DFT-LDA run on Mn2SSe in P-6m2 finished: mean magnitude of the group velocity on the Fermi surface = 2.446 10⁵ m/s, maximum local spin moment = 3.334 Bohr magnetons
RPBE run on tantalum niobium phosphide TaNbP2 in P3m1 finished: mean magnitude of the group velocity on the Fermi surface = 2.357 10⁵ m/s
GGA-PBEsol run on bcc Ni, at p = 4.5 GPa finished: mean magnitude of the group velocity on the Fermi surface = 2.571 10⁵ m/s, maximum local spin moment = 0.488 Bohr magnetons, ΔH relative to the hexagonal close-packed structure = 74.82 meV per atom; vs expt.: Ni (Fm-3m) at ambient pressure: ordered moment = 0.62 μB (for Ni, neutron scattering)
PW91 run on NiAl2 in P-3m1, -2.4% uniaxial strain along [0001] (remark: doubtful) finished: mean magnitude of the group velocity on the Fermi surface = 5.956 10⁵ m/s